{"compound": "sinoite (Si2N2O)", "system": "P = 8 GPa", "method": "r2SCAN", "conduction-band effective mass [m_e]": 0.46}
{"compound": "V2C", "space_group": "P-3m1", "system": "same cell size and shape as Ta2C", "method": "PBEsol", "remark": "doubtful", "mean density of states in a window of roughly ±0.2 eV centred on E_F [states/eV per atom]": 0.941, "in-plane ρλ product [10⁻¹⁶ Ω m²]": 19.32}
{"compound": "KF", "space_group": "Fm-3m", "system": "P = 10 GPa", "method": "PBE", "atomic volume [A^3/atom]": 16.2, "experiment": "KF (Fm-3m) at ambient pressure: volume 19.11 Å³/atom (diffraction)"}
{"compound": "cubic RuSe2", "system": "P = 1.5 GPa", "method": "PBEsol", "atomic volume [A^3/atom]": 17.1, "experiment": "RuSe2 (Pa-3) at ambient pressure: volume 17.42 Å³/atom (diffraction)"}